{"compound": "SbTeU", "space_group": "P4/nmm", "method": "r2SCAN", "DOS within ~0.2 eV of E_F [states/eV per atom]": 0.728, "spin polarization P close to the Fermi level [%]": 73.33, "largest local spin magnetic moment μ_spin [Bohr magnetons]": 2.570, "experimental value": "ordered moment = 1.93 μB (tetragonal P4/nmm, single crystal, for U, magnetization)"}
{"compound": "cubic strontium titanium trioxide", "system": "Cu_Ti, 1 in 7", "method": "r2SCAN", "a-axis lattice constant [angstrom]": 3.911, "avg. dopant–NN distance (6 neighbors) [angstrom]": 1.977, "volume change per atom [%]": -0.194}
{"compound": "GeInTe3", "space_group": "P2_1/m", "method": "MACE-MPA-0 (machine-learned potential)", "remark": "doubtful: it relaxed to a cell whose proportions differ from the given one's by over 8%; without LO-TO splitting", "top zone-centre optical mode [cm⁻¹]": 178}
{"compound": "Y2GaSi2", "space_group": "Immm", "method": "r²SCAN+D3(BJ)", "DOS within ~0.2 eV of E_F [states/eV per atom]": 0.441}
{"compound": "calcium zinc oxysulfide(11-20) surface", "space_group": "P6_3mc", "system": "9.3 Å film", "method": "HSEsol", "computed minimum vertical band gap [eV]": 3.900, "experimental value": "bulk CaZnOS (P63mc): band gap = 4.27 eV (powder, diffuse reflectance)"}
{"compound": "Sb3ScSe4Te2", "space_group": "Cm", "method": "PET-OMat-S+D3(BJ) (machine-learned potential)", "minimum optical phonon frequency ω_min at the Γ point (imaginary modes negative) [cm⁻¹]": 41.40}
{"compound": "Al6CuNi3Pt6", "space_group": "I4mm", "method": "PBEsol", "DOS within ~0.4 eV of E_F [states/eV per atom]": 0.464, "formation energy referenced to the P4mm phases of Pt3Cu2Al3 and Pt3Ni2Al3 [meV/atom]": -15.23}
{"compound": "SnSi5CGe5", "space_group": "Cm", "method": "r2SCAN", "a-axis lattice constant [angstrom]": 16.77, "cell parameter along the b axis [angstrom]": 3.822, "cell parameter along the c axis [angstrom]": 7.739}
{"compound": "Cl6NaSbTl", "space_group": "P312", "method": "SCAN", "DOS within ~0.4 eV of E_F [states/eV per atom]": 0.290}
{"compound": "TiW3", "space_group": "Immm", "method": "PBEsol+DMFT", "largest paramagnetic-state d-shell local moment at long times [Bohr magnetons]": 0.103, "largest instantaneous d-shell moment m_inst [Bohr magnetons]": 1.585, "quasi-particle mass in units of the bare band mass": 1.052}
{"compound": "rhombohedral bismuth iron oxide", "system": "Te_Bi, 1 in 6", "method": "r²SCAN+rVV10", "ΔE_sub [eV]": 2.1}
{"compound": "trinickel phosphide", "space_group": "Cmcm", "method": "OFR2", "remark": "doubtful: it includes the strain energy of another functional's geometry", "E_f [eV per atom]": -0.4, "experimental value": "Ni3P (I-4): formation enthalpy = -200.2 kJ/mol (298 K, relative to white phosphorus)"}
{"compound": "BaSe2Zn(001) surface", "space_group": "Pnma", "system": "22.8 Å film", "method": "vdW-DF3-opt1", "conduction band minimum below the vacuum level [eV]": 3.5}
{"compound": "Hf3S4Te4Zr", "space_group": "Pm", "method": "rev-vdW-DF2", "DOS within ~0.4 eV of E_F [states/eV per atom]": 0.210}
{"compound": "In2SnTeO8", "space_group": "Cmmm", "system": "(010) surface, 10.5 Å film", "method": "r²SCAN+D3(BJ)-ATM", "conduction band minimum below the vacuum level [eV]": 6.0}
{"compound": "HgSe3Zn2(010) surface", "space_group": "Cc", "system": "12.3 Å film", "method": "r²SCAN+rVV10", "remark": "doubtful: it includes the strain energy of another functional's geometry", "surface formation energy [J m⁻²]": 0.4}